Computed values

GW (G0W0 from PBE) predicts that HfZrSnSe6 in P3m1 has a computed smallest valence-to-conduction band gap at the same k-point of 1.600 eV.

PET-MAD-S 1.6 (machine-learned potential) gives TaNb2CN2 in P-6m2, no. 187 (remark: without LO-TO splitting) a highest optical phonon frequency at Γ of 725 cm⁻¹.

DFT (PBEsol) predicts that Fe4AsP in P4mm (+1.2% biaxial strain in the (001) plane) has an out-of-plane strain ε_⊥ for the (001) orientation of -0.891 %.

DFT-LDA predicts that MoSSe in P-3m1, no. 164 (remark: doubtful: it includes the strain energy of another functional's geometry) has an energy relative to the P3m1 ordering of 3.363 meV/atom.

vdW-DF predicts that ZnZrCSe in P3m1, no. 156 has an E_f of -0.2 eV/atom.

DFT (PBEsol) gives beta-hafnium molybdate (+2% biaxial strain in the (001) plane) a strain-induced change in total energy of 5.597 meV/atom and an average in-plane stress (tensile positive) of 3.686 GPa.

DFT (PBE) predicts that Pr6Mn23Bi in Fm-3m has a volume per atom of 18 Å³/atom.

r2SCAN+rVV10 gives YAlB2N4 in P3m1, no. 156 a computed smallest valence-to-conduction band gap at the same k-point of 1.669 eV.

LAK predicts that TaRuIrCo in Pmmm, no. 47 has a volume per atom of 14 Å³/atom.

PBE+U predicts that Ca3Co2TiO8 in P21, no. 4 has a magnetization M of 0.0 μ_B/atom.

PBE+D3(BJ) gives WMoS2Se2 in P-6m2 a second-order elastic constant C13 of 11.77 GPa, a second-order elastic constant C33 of 66.35 GPa and a second-order elastic constant C44 of 22.51 GPa.

DFT (PBEsol) predicts that Ge8STe7 in Pmmm, no. 47 has a density of 6.272 g/cc, an average nearest-neighbor distance ⟨d_NN⟩ of 2.871 Å, a lattice parameter along the a axis of 4.136 Å, a unit-cell edge length b of 8.262 Å, a lattice parameter c of 11.67 Å and an average Ge-site bond length (6 nearest neighbors) of 2.922 Å.

Stillinger-Weber (force field) gives Cd3S2Te in P3m1 (-1% biaxial strain in the (0001) plane) a strain-induced change in total energy of 1.908 meV/atom and an average in-plane stress (tensile positive) of -1.128 GPa.

EAM (force field) predicts that α-iron (+1.2% uniaxial strain along [001]) has a volume per atom of 12 Å³/atom. Experiment gives unstrained Fe (Im-3m) a volume of 11.73 Å³/atom (diffraction).

revPBE+D3(BJ) predicts that CdZnGeO4 in Imma (+1.5% biaxial strain in the (010) plane) has a computed electronic band gap of 0.9 eV.

PBE+D3(BJ) predicts that W2TaReS8 in P-6m2, no. 187 has a density of 7.758 g/cc, an average nearest-neighbor distance ⟨d_NN⟩ of 2.417 Å, a lattice parameter along the a axis of 3.206 Å, a lattice parameter c of 23.84 Å and an average Ta-site bond length (6 nearest neighbors) of 2.446 Å.